Calculated properties

DD-r2SCANH+SOC predicts that cubic BaF6Sn [Fm-3m] has a calculated smallest direct gap of 12.88 eV.
GW (G₀W₀@HSE06) gives trigonal Hg2MgS6Zn3 [P3m1] (at 0.5 GPa) a calculated smallest direct gap of 2.177 eV.
HSE06 gives BeCdSSe [Pmm2] a calculated smallest direct gap of 2.538 eV and a hole mass (harmonic mean over directions) of 0.406 m_e.
B1WC predicts that rhombohedral AsF3O4Sn3 [R3] has a calculated smallest direct gap of 4.718 eV.
rVV10 gives SrPbCd2O2S2 [P3m1] a calculated smallest direct gap of 1.677 eV.
ωB97X predicts that chalcopyrite ZnSnN2 [I-42d] (at 2.5 GPa) has a calculated smallest direct gap of 5.993 eV.
TASK predicts that rhombohedral Cl3In [R-3] (at 3 GPa) has a calculated smallest direct gap of 5.310 eV.
r2SCAN+D3(BJ) predicts that orthorhombic S2Si (+5.4% shear strain between [100] and [010]) has a calculated smallest direct gap of 3.511 eV.
Measurements on unstrained O2Si (P42/mnm) find an optical gap of 8.75 eV (single crystal, 290 K, optical absorption threshold). HSE06 gives monoclinic O2Si [P21/c] (-0.8% biaxial strain in the (001) plane) a calculated smallest direct gap of 7.592 eV.
RS-DDH predicts that rhombohedral Ag2AlCl6Na [R3] has a calculated smallest direct gap of 5.564 eV.
Measurements on unstrained LiO (P63/mmc) find an optical gap of 3.0 eV (powder, 295 K, UV/Vis diffuse reflectance). PBE0 gives Föppl-structure LiO (+1.5% shear strain between [0001] and [11-20]) a calculated smallest direct gap of 5.127 eV.
evGW@r2SCAN predicts that K2TiCl2I4 [C2/m] (on the lattice of K2HfCl2I4) has a calculated smallest direct gap of 3.980 eV.
GW (G₀W₀@HSE06) predicts that tetragonal AsCuN2 [I-42d] (on the lattice of CuPN2) has a calculated smallest direct gap of 2.397 eV.
DD-r2SCANH predicts that cubic F3HLi4 [Pm-3m] (+1.5% shear strain between [110] and [001]) has a calculated smallest direct gap of 11.49 eV.
Experiment gives Ar (fcc, Fm-3m) at ambient pressure a band gap of 14.15 eV. HSE12s gives hexagonal Ar [P63/mmc] (at 3 GPa) a calculated smallest direct gap of 10.98 eV.
r2SCAN0 predicts that orthorhombic HfO8TiZr2 [C222] has a calculated smallest direct gap of 5.710 eV.